CsAlSb4Si2Se12 in P-42c by r²SCAN+rVV10 -> ΔHf -0.6 eV per atom
HgZn2Te3 in Imm2 by r²SCAN+rVV10 -> ΔHf -0.4 eV per atom
ScMnCo in Imma by r2SCAN -> ΔHf -0.2 eV per atom
BeGaAlGeN4 in I-4 by r2SCAN -> ΔHf -0.9 eV per atom
MnV2O7 in Pa-3 by r²SCAN+U -> ΔHf -2.1 eV per atom
Cs4Zr5O12 in P63/mmc by r²SCAN+rVV10 -> ΔHf -3.1 eV per atom
LaSc3HfGeN3 in Cmcm by r2SCAN -> ΔHf -1.7 eV per atom
Bi2WO6 in P321 by r2SCAN -> ΔHf -1.8 eV per atom; vs lab value: Bi2WO6 (Pca21): formation enthalpy = -1.659 eV/atom (oxide-melt solution calorimetry)